DFT results

compound & space group & case & theory & result & observed \\
\hline
monoclinic Hf1 Mo1 Si6 Ta1 & P2 & +3.6% biaxial strain parallel to (100), zero out-of-plane strain & DFT (PBEsol) & average nearest-neighbor distance 2.631 Å; smallest first-neighbour distance of hafnium 2.715 Å; longest Hf bond length in the first coordination shell 2.905 Å & - \\
GeBiInS$_{4}$ & R3m & - & DFT-LDA & volume per atom 21.5 Å³/atom & - \\
ZrS2 & Fm-3m & - & DFT (PBEsol) & relative total energy (P21/c phase taken as zero) 223.6 meV/atom & - \\
ordered PdSe$_{0.5}$Te$_{0.5}$ & P$\bar{6}$m2 & - & DFT (PBE) & lowest optical phonon frequency at Γ (imaginary shown as negative) 75.43 cm-1 & - \\
MgZnSSe & P3m1 & +2% biaxial strain in the (0001) plane & MACE-MPA-0 (machine-learned potential) & volume per atom 24.2 Å³/atom & - \\
CuAlCl$_{2}$Br$_{2}$ & Cm & - & PBE+D3(BJ) & smallest first-neighbour distance of chlorine 2.266 Å; longest Cl bond length in the first coordination shell 2.373 Å & - \\
HfVH$_{3}$ & Cmcm & - & DFT (PBEsol) & magnetic moment per atom 0.13 μB per atom & - \\
NiFe & Fmmm & - & optB86b-vdW & density of states N(E) averaged over approximately E$_{F}$ ± 0.2 eV 0.915 states/eV per atom; spin polarisation in the vicinity of the Fermi level -47.53 %; max. atomic spin moment m$_{s}$ 2.555 Bohr magnetons & NiFe (alloy, Fm-3m): ordered moment = 2.6 μB (for Fe, neutron diffuse scattering) \\